Calculated properties

Within linear response in r2SCAN, molybdenum (Mo) in Im-3m is found to have an electron-phonon coupling λ of 0.43. Measurements on it find an electron–phonon coupling constant of 0.41 (by McMillan's formula, inverted McMillan formula from Tc and the Debye temperature).
Within linear response in r2SCAN, YMg3Rh in P21/m is found to have an electron-phonon coupling λ of 0.26.
Within linear response in r2SCAN, ScZr2N3 in P63mc is found to have an electron-phonon coupling λ of 0.23.
Nb12RhGe3 in Fm-3 (spin-orbit: if heavy) was studied in linear response in r2SCAN, where its electron-phonon coupling λ equals 0.98.
Within linear response in r2SCAN, Ti4NbN4 in P3m1 is found to have an electron-phonon coupling λ of 0.69.
CaZn10In in I41/amd was studied in linear response in r2SCAN, where its electron-phonon coupling λ equals 0.31.
In3Se4 in Fd-3m (spin-orbit: if heavy) was studied in linear response in r2SCAN, where its electron-phonon coupling λ equals 0.95.
Within linear response in r2SCAN, AlB2-type yttrium diboride in P6/mmm is found to have an electron-phonon coupling λ of 0.41.
Ru3AlB2 in Pmm2 (spin-orbit: if heavy) was studied in linear response in r2SCAN, where its electron-phonon coupling λ equals 0.25.
Within linear response in r2SCAN, Ti8N7 in P-3m1 is found to have an electron-phonon coupling λ of 0.56.
Within linear response in r2SCAN, LaY2Al9 in R-3m is found to have an electron-phonon coupling λ of 0.36.
Within linear response in PBEsol, Hf3Ti2NbN6 in C2/m is found to have an electron-phonon coupling λ of 0.88.
Within linear response in r2SCAN, ScW2N4 in Pnnm is found to have an electron-phonon coupling λ of 0.74.
Ti3ON in R-3 (spin-orbit: if heavy) was studied in linear response in r2SCAN, where its electron-phonon coupling λ equals 0.67.
Li3MgPd2H12 in P-4m2 (spin-orbit: if heavy) was studied in linear response in r2SCAN, where its electron-phonon coupling λ equals 0.86.
MoTc6C in P3m1 was studied in linear response in r2SCAN, where its electron-phonon coupling λ equals 1.01.